Computed values

The (100) face of silver copper indium sulfide (AgCuIn2S4) [I-4, no. 82] (d_slab = 14.0 Å) was studied in PBEsol, where its average nearest-neighbor distance equals 2.327 Å, its distance between the top and bottom atomic planes of the slab equals 14.29 Å and its shortest interatomic distance d_min equals 2.099 Å.
Within PBE, a neutral As vacancy defect in copper arsenide (Cu2As) [P4/nmm, no. 129] (24-atom simulation cell, Cu-rich chemical potentials) (remark: doubtful: it includes the strain energy of another functional's geometry) is found to have a formation energy of 1.06 eV.
Experiment gives Co0.5Mn0.5Fe2O4 (Fd-3m) a saturation moment per atom of 0.53 μB (nanostructure, 4.2 K, VSM to 12 T). MnCoFe4O8 [F-43m] was studied in PBE+U, where its net magnetization equals 2.00 Bohr magnetons per atom.
intermetallic SrAg2(110) surface [Imma, no. 74] (d_slab = 6.0 Å) was studied in MACE-MPA-0 (machine-learned potential), where its surface energy per unit area equals 0.64 J/m².
A sheet of In2SeS [P63mc] (1 layer) was studied in PBE+D3(BJ), where its average nearest-neighbor distance equals 2.599 Å, its z_max − z_min of the atomic positions equals 5.289 Å and its lattice parameter a equals 3.948 Å.
The (010) face of titanium iridium silicide (TiIrSi2) [Pmc21, no. 26] (d_slab = 9.3 Å) was studied in PBEsol, where its electronic DOS in a window of about ±0.2 eV centered on the Fermi energy equals 0.704 states/eV per atom.
A 2D form of ordered Sn0.5Ge0.5S2 [P2/m, no. 10] (1 layer thick) was studied in LDA, where its EA equals 5.65 eV.
Within LDA, a 2D form of ordered Hf0.5Zr0.5TaSe4 (remark: doubtful) is found to have an electronic DOS in a window of about ±0.4 eV centered on the Fermi energy of 0.414 states/eV per atom.
YInSc8Ga2N12 [C2/m, no. 12] was studied in r²SCAN, where its ΔE_f equals -1.58 eV per atom.
intermetallic NbWMo(001) surface [Cmcm, no. 63] (d_slab = 6.8 Å) was studied in PBE, where its WF equals 4.62 eV.
Within PET-OMAD-S+D3(BJ) (machine-learned potential), trigonal LiNbO3(11-20) surface (d_slab = 10.4 Å) is found to have a surface energy per unit area of 1.53 J/m².
Within PET-MAD-S 1.6 (machine-learned potential), potassium silver gold antimonide (K4AgAuSb2) [C2/m, no. 12] is found to have a ΔE_f of -0.57 eV per atom.
A Cd dopant on an Al site (6-fold site) in Al4GeO8 [C2/m, no. 12] (site fraction 1/8) was studied in PBE+D3(BJ) (remark: doubtful: the moment doesn't fit the electron count, so bands are partly filled on this k-mesh), where its calculated largest spacing between adjacent energy levels near the Fermi level equals 3.209 eV and its calculated HOMO-LUMO gap equals 0.000 eV.
intermetallic Nb2Mo3 [C2/m, no. 12] was studied in MACE-MPA-0 (machine-learned potential) (remark: without LO-TO splitting), where its maximum zone-center phonon frequency (no LO-TO splitting) equals 242 cm-1.
Ge5SiN8 [I-4] was studied in WC, where its calculated largest spacing between adjacent energy levels near the Fermi level equals 2.260 eV and its calculated HOMO-LUMO gap equals 2.260 eV.
Within PBEsol, the (100) surface of Tl2AlInSe4 [I-42m] (8.0 Å film) is found to have an EA of 4.83 eV.
hafnium zirconium niobium nitride (HfZrNbN3) [Fmm2, no. 42] was studied in revPBE, where its electronic DOS in a window of about ±0.4 eV centered on the Fermi energy equals 0.390 states/eV per atom.
Within MS2, KNaNiF6 [F-43m] is found to have an electron effective mass m* of 2.19 mₑ.
Within LDA, V3Si4As2(001) surface [C222, no. 21] (d_slab = 6.4 Å) is found to have a WF of 4.70 eV.
Within PBE+D3(BJ), a sheet of Al4InGaSe6 (remark: doubtful: it includes the strain energy of another functional's geometry) is found to have an alloy formation energy referenced to the corresponding In5GaSe6 and Al5GaSe6 sheets of -3.801 meV per atom.
In experiments on Fe (Im-3m), the plasma energy is 3.94 eV (from infrared Drude fit, optical). Fe [Fm-3m, no. 225] was studied in PBEsol (remark: doubtful), where its electronic DOS in a window of about ±0.4 eV centered on the Fermi energy equals 1.643 states/eV per atom, its direction-averaged Drude plasma frequency equals 8.527 eV and its product of resistivity and electron mean free path, averaged over directions equals 3.062 10⁻¹⁶ Ω m².
A Sr dopant on a K site in potassium palladium oxide (KPd2O3) [R-3m, no. 166] (site fraction 1/8) was studied in r²SCAN, where its lattice parameter a equals 6.149 Å, its lattice constant c equals 18.13 Å, its mean distance between the dopant and its 6 nearest neighbours equals 2.567 Å and its volume change per atom equals -0.646 %.
Si substituting for Ga in InGaAsSb [Pmm2] (1 in 8) was studied in r²SCAN+rVV10, where its substitution energy E_sub equals 1.30 eV.
Within PET-OMat-S (machine-learned potential), a neutral N vacancy defect in molybdenum nitride (MoN) [P63/mmc, no. 194] (32-atom simulation cell, Mo-rich chemical potentials) is found to have a formation energy of 0.25 eV.